DFT results

Co1 Gd2 Ir5 Pt4 (Immm)
functional: hybrid DFT (HSE06)
remark: doubtful: the cell isn't fully relaxed
net spin moment: 1.34 μB/atom

1T-MnSe2 (P-3m1), +1.5% biaxial strain in the (0001) plane
functional: r2SCAN+rVV10
net spin moment: 1.02 μB/atom
expt.: MnSe2 (P-3m1): saturation moment per atom = 1.3 μB (monolayer, film, approximate, MBE-grown on GaSe-seeded GaAs)

Hf1 S8 V2 W1 (Pmm2)
functional: DFT (r2SCAN)
net spin moment: 0.14 μB/atom

SrTiF5 (C2/c), at 3 GPa
functional: DFT (r2SCAN)
net spin moment: 0.14 μB/atom

perovskite strontium ferrate(IV)
functional: MS-PBEl
net spin moment: 0.74 μB/atom
expt.: saturation moment per atom = 0.7 μB (in a saturating field, 4 K, pulsed-field magnetization along [111])

K1 Se2 Sm1 (R$\bar{3}$m), under 1.5 GPa
functional: WC
net spin moment: 1.25 μB/atom

Co1 Mn1 Ni2 Te8 (C2/m)
functional: DFT (r2SCAN)
remark: not the ground state
net spin moment: 0.26 μB/atom

O7 Ta1 Ti3 (C222$_1$)
functional: hybrid DFT (HSE06)
net spin moment: 0.14 μB/atom

As1 F6 O2 Pt1 (Cmmm)
functional: rVV10
net spin moment: 0.10 μB/atom

Heusler TiCo$_2$Ge
functional: hybrid DFT (HSE06)
remark: doubtful
net spin moment: 0.50 μB/atom
expt.: net moment = 0.497 μB/atom (roughly, at 2 K, by SQUID magnetometry, on a polycrystal)

Co2 La1 Si2 (I4/mmm), using the LaOs$_2$Si$_2$ cell parameters
functional: BEEF-vdW
net spin moment: 0.26 μB/atom

Mn2 S4 Sn1 (Cmmm), applied [010]–[100] shear of +0.75%
functional: rev-vdW-DF2+SOC
net spin moment: 0.00 μB/atom